Calculated properties

| Formula | Symmetry | System | Functional | Remark | Result | observed |
|---|---|---|---|---|---|---|
| K | Im-3m | - | PET-MAD-S 1.6 (machine-learned potential) | - | bulk modulus B 3 GPa | bulk modulus 3.2 GPa (isothermal) |
| Ba$_{2}$HfTiTe$_{6}$ | P$\bar{3}$m1 | at 3 GPa | GGA-PBE | - | mean atomic volume 31.2 Å3/atom | - |
| Al$_{4}$AsPSb$_{2}$ | P1 | - | LDA | - | calculated band gap 0.73 eV | - |
| 1T-TiSe$_{2}$ | - | at 3 GPa | optB88-vdW | without LO-TO splitting | ω$_{max}$(Γ) 302 cm⁻¹ | - |
| NbTa$_{3}$Si$_{4}$ | Pmmm | - | LDA | - | mean density of states in a window of roughly ±0.2 eV centred on E$_{F}$ 0.418 states/eV per atom | - |
| B2 CuZr | - | +1% uniaxial strain along [110], other dimensions held | GGA-PBEsol | - | mean distance to the closest neighbouring atom 2.793 angstrom; shortest Zr nearest-neighbour distance 2.793 angstrom; longest Zr bond length in the first coordination shell 2.811 angstrom | - |
| rutile TaO2 | P42/mnm | - | GGA-PBE | - | mean density of states in a window of roughly ±0.2 eV centred on E$_{F}$ 0.398 states/eV per atom | - |
| MgZnO$_{2}$ | P4mm | +0.75% uniaxial strain along [001] | HSE06@PBE | - | calculated smallest valence-to-conduction band gap at the same k-point 4.568 eV | MgZnO2 (alloy, P63mc): band gap 4.5 eV (film) |